| crystal | space group | case | theory | remark | result | experiment |
|---|---|---|---|---|---|---|
| rhombohedral InBP2 | R3m | - | DFT-PBE | - | elastic constant C33 228.3 GPa; elastic constant C44 44.45 GPa; Poisson's ratio (Hill average) 0.273; Vickers hardness (empirical estimate) 6.413 GPa; longitudinal speed of sound in a polycrystal 5.708 km/s; transverse speed of sound in a polycrystal 3.192 km/s | - |
| cubic GaP | - | pressurized to 1 GPa | PET-OMat-S (machine-learned potential) | - | mean lattice thermal conductivity at 300 K 104.6 W/(m K); mean lattice thermal conductivity at 300 K with a single isotope of each element 116.4 W/(m K) | GaP (F-43m): thermal conductivity 0.77 W/(cm K) (300 K, n-type) |
| hcp Ag | P63/mmc | started as hcp | DFT-PBE | - | volume 18 Å³ per atom | volume 17.81 Å³/atom (diffraction) |
| tetragonal AlRhRuNb | P4mm | - | DFT-r2SCAN | - | density of states within about 0.2 eV of the Fermi level 0.597 states/eV per atom; mean Fermi velocity 4.313 10⁵ m/s; Drude plasma energy (mean over directions) 4.848 eV; Drude plasma energy (in the basal plane) 5.043 eV; Drude plasma energy (along c) 4.431 eV; resistivity times mean free path, ρλ (mean over directions) 10.96 10⁻¹⁶ Ω m² | - |
| orthorhombic RuSi3O8 | Immm | - | DFT-PBEsol | not the ground state | mean distance from Ru to its 6 nearest neighbours 1.938 Å | - |
| RbN3 | P4/mmm | - | PET-MAD-S 1.6 (machine-learned potential) | - | lowest optical phonon at the zone centre (negative if imaginary) 102.6 cm⁻¹ | - |
| wurtzite InN | - | -1.6% biaxial strain parallel to (0001) | DFT-PBEsol | - | lattice constant a 3.484 Å; lattice constant c 5.793 Å; density 7.027 g/cm³; mean distance to the nearest neighbour 2.143 Å; shortest distance from In to its first shell of neighbours 2.143 Å; longest distance from In to its first shell of neighbours 2.158 Å | unstrained InN (hexagonal, P63mc): a = 3.533, c = 5.693 Å, density 6.89 g/cm³ |
| L12-ordered Pt3Cu | - | - | PET-OMAD-S (machine-learned potential) | - | shear modulus (Hill average) 74.08 GPa; Young's modulus (Hill average) 201.2 GPa; highest zone-centre vibration of the computed cell 204.5 cm⁻¹; energy of mixing from Pt and Cu in the Fm-3m structure -107.9 meV/atom; Poisson's ratio (Hill average) 0.358; longitudinal speed of sound in a polycrystal 4.194 km/s | - |
| cubic NiTiSi | F-43m | - | DFT-PBEsol | doubtful | static dielectric constant 28 | - |
| orthorhombic PtIrW2 | Pmm2 | - | DFT-r2SCAN | without LO-TO splitting | highest zone-center phonon 190 cm⁻¹ | - |
| LaRuSi | P63/mmc | - | PET-OMAD-S (machine-learned potential) | - | volume 21 Å³ per atom | LaRuSi (P4/nmm): volume 20.92 Å³/atom (diffraction) |
| NaSbF6 | Fm-3m | +3% uniaxial strain along [111] | DFT-r2SCAN | doubtful | hole mass (harmonic mean over directions) 4.844 m_e; uniaxial stress, positive in tension 0.404 GPa | - |
| tetragonal PdO | - | pressurized to 15 GPa | DFT-PBE | - | lowest optical phonon at the zone centre (negative if imaginary) 154.7 cm⁻¹ | - |
| VSe | P63/mmc | - | DFT (LDA) | not the ground state | magnetic moment 0.9 μB per atom | - |
| tetragonal LiKS | P4/nmm | - | DFT-PBEsol | - | volume 21 Å³ per atom | - |
| cubic BeTe | F-43m | - | GW (G0W0 from PBEsol) | - | theoretical smallest direct gap 4.585 eV | smallest direct gap 4.1 eV (298 K) |
| trigonal Al3P2As | P3m1 | - | GW (G0W0 from LDA) | - | theoretical smallest direct gap 2.893 eV | - |
| face-centered cubic Au | - | - | DFT-PBEsol | - | bulk modulus 177 GPa | bulk modulus 173 GPa |
| rhombohedral TiTa2B6 | R-3m | - | PET-OMAD-S (machine-learned potential) | - | shear modulus (Hill average) 214.5 GPa; Young's modulus (Hill average) 501.4 GPa; highest zone-centre vibration of the computed cell 843.0 cm⁻¹; energy of mixing from TiB2 and TaB2 in the P6/mmm structure -29.08 meV/atom; Poisson's ratio (Hill average) 0.169; longitudinal speed of sound in a polycrystal 7.356 km/s | - |
| rhombohedral Al4C3 | - | - | DFT-PBEsol | - | shear modulus (Hill average) 114.2 GPa; Young's modulus (Hill average) 278.6 GPa; elastic constant C11 330.4 GPa; elastic constant C12 120.2 GPa; elastic constant C13 54.65 GPa | - |
| rhombohedral BiKS2 | R-3m | - | GLLB-SC | - | electron effective mass 0.32 electron masses | - |
| hexagonal NbNaSe2 | P63/mmc | - | DFT-PBE | - | theoretical smallest direct gap 1.244 eV | - |
| tetragonal ordered Si0.5Ge0.25Sn0.25 | P-4m2 | -0.5% biaxial strain parallel to (001) | DFT-r2SCAN | - | volume 24 Å³ per atom | - |
| hcp Li | P63/mmc | - | DFT-PBEsol | - | density 0.570 g/cm³; mean distance to the nearest neighbour 3.056 Å; lattice constant a 3.059 Å; lattice constant c 4.987 Å; mean distance from Li to its 12 nearest neighbours 3.057 Å | density 0.544 g/cm³ (hcp, 78 K, X-ray diffraction), a = 3.111 Å (hexagonal) |
| trigonal Zn2HgS3 | P3m1 | - | r2SCAN+D3(BJ) | - | formation energy -0.8 eV per atom | - |
| cubic Au2S | Pn-3m | pressurized to 1 GPa | DFT-PBEsol | - | volume 24 Å³ per atom | Au2S (Pn-3m) at ambient pressure: volume 21.09 Å³/atom (diffraction) |
| bcc K | - | -2.4% biaxial strain parallel to (110) | DFT-r2SCAN | - | phonon-limited resistivity at 300 K 3 μΩ cm | unstrained K (Im-3m): resistivity 7.19 μΩ cm (293 K) |
| rhombohedral NaN3 | - | -0.8% biaxial strain parallel to (0001) | PET-OMAD-S (machine-learned potential) | - | energy relative to the unstrained cell 0.173 meV/atom; mean in-plane stress, positive in tension -0.228 GPa | - |
| cubic BN | F-43m | uniaxial strain ε = +2.4% along [001] | GW (G0W0 from PBE) | - | theoretical band gap 5.8 eV | unstrained BN (zincblende, F-43m): band gap 6.22 eV |
| hexagonal ordered Si0.5Ge0.5 | P-6m2 | -2.4% biaxial strain parallel to (10-10) | DFT-r2SCAN | - | theoretical band gap 0.2 eV | Si0.5Ge0.5 (alloy, amorphous): optical gap 1.45 eV (film, hydrogenated a-Si,Ge:H, about 50 at.% Ge, glow discharge, Tauc plot) |
| orthorhombic MoTa2CN2 | Amm2 | - | DFT-PBEsol | - | volume 11 Å³ per atom | - |
| ScAlN2 | R-3m | - | DFT-PBEsol | without LO-TO splitting | highest zone-center phonon 681 cm⁻¹ | - |